DFT results

At the r²SCANh level, Nb3Au (Pm-3n) shows a formation energy of -0.14 eV/atom.
As measured, BiLuPt (F-43m) has a Debye temperature of 190 K (cubic half-Heusler, calorimetric, specific heat). At the rVV10 level, half-Heusler BiLuPt shows a longitudinal speed of sound of 3.30 km/s, a transverse speed of sound of 1.69 km/s and a Debye temperature of 191 K.